First-principles data

the RPA on formation and cohesion (on PBEsol's orbitals) run on Mg2Pt (space group I4/mcm) finished: formation energy E_f at the RPA level = -0.70 eV per atom [lab value: formation enthalpy = -195.6 kJ/mol, or -0.6758 eV/atom (powder, 298 K, solution calorimetry in tin)]
the RPA on formation and cohesion (on PBEsol's orbitals) run on Ba3Al2Sn2 (space group Immm) (remark: from white Sn) finished: formation energy E_f at the RPA level = -0.63 eV per atom